Compound; Symmetry; Case; Theory; Volume [Å³ per atom]; experimental value
orthorhombic GaB2As2Sb; Imm2; -; PET-OMAD-S (machine-learned potential); 17.5; -
rhombohedral ErCsS2; R-3m; -2.4% equibiaxial strain in (0001); DFT-r2SCAN; 27.7; -
MgRuPd2; P4/mmm; -; MS1; 14.6; -
SnGe3S2Se2; R3m; -1% biaxial strain in the (0001) plane; DFT-PBEsol; 21.5; -
cubic Ga4Mn; Im-3m; under 4 GPa; rMS-RPBEl; 16.5; -
orthorhombic GaInS3; Cmc21; -; r2SCAN+D3(BJ); 22.3; -
MgHg3Se2Te2; Cmm2; -; DFT (LDA); 30.0; -
Cd2HgSeTe2; P3m1; -; Stillinger-Weber (force field); 31.8; -
tetragonal Mg2STe; I-42d; -; DFT-PBEsol; 27.4; -
cubic IrRuTiMg; F-43m; +2% equibiaxial strain in (111); DFT-HSE06; 14.7; -
rhombohedral AlScCO; R-3m; -; DFT-r2SCAN; 11.6; volume = 11.55 Å³/atom (293 K, diffraction)
monoclinic In2NaCsO2; Cm; -; MACE-MPA-0 (machine-learned potential); 26.7; -
tetragonal CuSrSF; P4/nmm; -; DFT-PBEsol; 16.3; volume = 16.94 Å³/atom (diffraction)
monoclinic Sn3NbSe8; P2/m; -; HSE06+D3(BJ); 23.8; -
cubic CuSnGe; F-43m; -; DFT-r2SCAN; 19.5; -
Sc2RuIn; P4/mmm; at 1 GPa; revTPSS; 18.8; Sc2RuIn (P4/mmm) at ambient pressure: volume = 19.23 Å³/atom (293 K, diffraction)